Calculated properties

Compound, Space group, Case, Theory, Result, experimental value
orthorhombic CdAsP, "Pna21, orthorhombic", temperature: 300, Boltzmann equation in r2SCAN+rVV10, "average lattice thermal conductivity at 300 K from the Boltzmann transport equation with r2SCAN 5.90 W/m-K; smallest eigenvalue of the κL tensor at 300 K (r2SCAN-BTE) 5.28 W/m-K; max/min LTC anisotropy at 300 K (DFT-r2SCAN + BTE) 1.19; mean relative phonon linewidth at 300 K (BTE, r2SCAN) 1.23 %; wave-like tunneling fraction of the lattice thermal conductivity at 300 K from the Boltzmann transport equation with r2SCAN 0.99 %", -
Cd4BeS5, I-4, -, DFT-r2SCAN, percentage of the positive CTE contribution offset by negative-Grüneisen modes at 300 K (r2SCAN) 25 %; r2SCAN full-QHA average linear CTE at 300 K 5.8 ppm/°C; abs(mean αL − 17 × 10⁻⁶/K) at 300 K (r²SCAN) 11.4 ppm/°C, -
trigonal PbGeAsO6, "P312, trigonal", -, r2SCAN+rVV10, formation energy -1.5 eV per atom, -
rhombohedral Cu3TaTe3Se, "R3m, rhombohedral", temperature: 300, "Boltzmann equation in PET-MAD, on a structure that the potential relaxed and DFT didn't", "mean lattice thermal conductivity κL at 300 K (BTE, machine learning potential) 5.21 W/m-K; lattice thermal conductivity along the most conductive direction at 300 K from the Boltzmann transport equation with a machine-learned potential 5.40 W/m-K; MLIP-BTE phonon thermal conductivity at 300 K, minimised over all directions 5.12 W/m-K; κL,max/κL,min at 300 K (MLIP, BTE) 1.05; average isotopically pure lattice thermal conductivity at 300 K (BTE, machine-learning potential) 5.27 W/m-K; mean frequency-normalised phonon linewidth at 300 K from MLIP-based Boltzmann transport 1.87 %", -
YI2, R3m, -, DFT-r2SCAN, largest atom-resolved magnetic moment 0.38 μB; magnetic polarization J 0.00 T; energy by which FM order is favored over the best competing order -4.7 meV per magnetic atom, -
hexagonal ordered W0.5Mo0.5SeS, "P-6m2, hexagonal", -, HSE06+D3, computed band gap 0.9 eV, "W0.5Mo0.5SeS (alloy, P63/mmc): optical gap 1.74 eV (nanostructure, UV-Vis absorbance)"
tetragonal Rb3Bi2As5, "P41, tetragonal", -, r2SCAN+rVV10, G-modulus 4 GPa; elastic modulus (E) 12 GPa, -
orthorhombic Ca3Ni2Ga3, "Cmcm, orthorhombic", -, "r2SCAN, from the optical spectrum", plasma frequency of the Drude term 3.43 eV, -
tetragonal GaP, "P42/mnm, tetragonal", "temperature: 300, bands: hse06, carriers: holes, doping: 19", derived from HSE06 and from r2SCAN's bands fitted to HSE06's (with spin-orbit coupling), computed E_gap with SO coupling 1.83 eV, GaP (F-43m): band gap 2.26 eV (approximate)
orthorhombic YCoWO6, "Pna21, orthorhombic", -, r2SCAN+rVV10, crystal density 7.24 g/cm3; E_compound − E_competing phases 20 meV/atom; cohesive energy of the solid 6.45 eV per atom, -
hexagonal PaOs2, "P63/mmc, hexagonal", -, "r2SCAN, from the Fermi surface", average plasma frequency ωp 3.33 eV, -
Magnéli phase Ti6O11, -, -, r2SCAN+U, total magnetic moment per atom 0.0 μB per atom, -
K3SbSeS3, R3c, -, DFT-r2SCAN, optical dielectric constant calculated with r2SCAN 3.87, -
monoclinic SiO2, "Cc, monoclinic", -, DFT-r2SCAN, volume 15 Å^3/atom, volume 14.74 Å³/atom (diffraction)
rhombohedral NiRhO3, "R-3, rhombohedral", -, r2SCAN+U, volume 10 Å^3/atom, -
ZnSiO3 ilmenite, -, -, DFT-HSE06, computed band gap 5.9 eV, -
trigonal Li2LuCu2Te4, "P-3m1, trigonal", -, r2SCAN+D4, bulk modulus B0 39 GPa, -
Ca2CdAs2, Pnma, -, DFT-HSE06, volume 26 Å^3/atom, "Ca2CdAs2 (Cmc21): volume 25.44 Å³/atom (296 K, diffraction)"
IrO2, P42/mnm, -, DFT-r2SCAN, G-modulus 109 GPa; elastic modulus (E) 290 GPa, -
rhombohedral TiVO3, "R32, rhombohedral", -, r2SCAN+U, computed absorption onset relative to the band gap 0.20 eV; refractive-index anisotropy at 589 nm 0.550; refractive index n (λ = 589 nm) 0.91, -
cubic TbScSe2, "Fd-3m, cubic", -, DFT-r2SCAN, G-modulus 39 GPa; elastic modulus (E) 101 GPa, -
triclinic Fe3NiP10Se2, "P-1, triclinic", -, DFT-PBEsol, formation energy -0.5 eV per atom, -
YOs2Ge2, I4/mmm, gap: HSE06, "Meep, on PBEsol", mask ΔBF between two pitches 5.2 nm; image contrast of the mask's dense lines 96.8 %, -
tetragonal Zr3CuAu5, "I4mm, tetragonal", (110) facet, DFT-r2SCAN, surface energy σ 1.2 J m-2, -